KBiF6 (space group R-3) / HSE06 / volume: 17.0 A^3/atom [experiment: KBiF6 (P-4c2): volume = 17.33 Å³/atom (diffraction)]
tetragonal Br₆CsRuTl (space group P4₂/mmc) / r²SCAN / volume: 32.2 A^3/atom
tetragonal Br₄MoO (space group I4) / r2SCAN+rVV10 / volume: 25.9 A^3/atom
CsCl-type nickel monoaluminide / CHGNet 0.3.0 (machine-learned potential) / volume: 12.0 A^3/atom [experiment: volume = 11.96 Å³/atom (diffraction)]
orthorhombic AlMo₅Ti (space group Fmm2) / EAM (force field) / volume: 16.2 A^3/atom
BaInGaO4 (space group Imma) / GGA-PBEsol / volume: 14.6 A^3/atom
VPt2S2Se4 (space group P3m1), no spin / r2SCAN+D3(BJ) / volume: 20.3 A^3/atom
tetragonal CoNi₅Ti (space group I4mm) / EAM (force field) / volume: 11.8 A^3/atom